| Compound | Space group | observed | Theory | Mean atomic volume [Å³ per atom] |
|---|---|---|---|---|
| α-stannous sulfide | Pnma, #62 | volume = 24.54 Å³/atom (diffraction) | PET-OMat-S (machine-learned potential) | 25.7 |